* Nb$_2$VMn$_3$ in #123: GGA-PBEsol volume 13.1 Å³ per atom
* KGdTe$_2$ in #166, -0.8% uniaxial strain parallel to [0001]: r2SCAN meta-GGA volume 36.2 Å³ per atom [experimental value: unstrained KGdTe2 (R-3m): volume = 35.66 Å³/atom (diffraction)]
* V$_6$WO$_{12}$ in #148: PET-OMat-S (machine-learned potential) volume 10.8 Å³ per atom
* Sc$_2$InAlN$_4$ in #6: r²SCAN+rVV10 volume 13.4 Å³ per atom